Computed values

compound & space group & system & functional & result & experiment \\
\hline
Cr4Sb2P3 & No. 4 & - & r2SCAN+rVV10 & net magnetization 0.00 μB/atom & - \\
Nb3MoN4 & No. 187 & - & the RPA on the bulk modulus (on r2SCAN's orbitals) & B_RPA 338 GPa & - \\
willemite-II silicon nitride & - & compare: structure & RPBE & RPBE equilibrium volume 9.92 Å^3/atom; RPBE formation energy -0.777 eV per atom & Si3N4 (P63/m): volume = 10.39 Å³/atom (200 K, diffraction); Si3N4 (β, P63): formation enthalpy = -827.8 kJ/mol \\
Ba3B2Te6 & No. 167 & - & r2SCAN meta-GGA & modulus of elasticity in shear 8 GPa; Young's modulus 22 GPa & - \\
InSbSiSe5 & No. 2 & - & r2SCAN+rVV10 & crystal density 4.91 g/cc; ΔE vs. competing phases 18 meV/atom; energy of cohesion 3.45 eV per atom & - \\
Ti9N & Cmmm & - & r2SCAN meta-GGA & K0 119 GPa & - \\
Ga8C & No. 194 & - & r2SCAN meta-GGA & net magnetization 0.00 μB/atom & - \\
CsCuTe3 & No. 15 & - & r2SCAN+rVV10 & net magnetization 0.00 μB/atom & - \\
Cu3Ni2Al3S8 & No. 1 & double counting: fixed, bands: pbesol, kelvin: 600 & PBEsol+DMFT at 600 K with a fixed double counting, paramagnetic & paramagnetic DMFT band gap 0.0 eV; DMFT mass renormalization 1.68; DMFT-calculated electronic heat capacity coefficient per f.u. 44.7 mJ/(mol K²); largest long-lived local moment along one axis in paramagnetic DMFT 0.56 μ_B; largest instantaneous local magnetic moment along one axis from DMFT 1.14 μ_B & - \\
Mn2InTiTe5 & P3m1 & - & r2SCAN+rVV10 & crystal density 5.69 g/cc; ΔE vs. competing phases 97 meV/atom; energy of cohesion 3.53 eV per atom; total density of states (TDOS) at EF 0.25 per eV per atom & - \\
BeCN2 & Cc & - & r2SCAN meta-GGA & E_f -0.39 eV per atom & - \\
Mg2Ge2O4(O2) & C2 & - & DD-RSH-CAM with spin-orbit coupling & calculated smallest vertical gap relative to the band gap Eg, both from DD-RSH-CAM 0.00 eV & - \\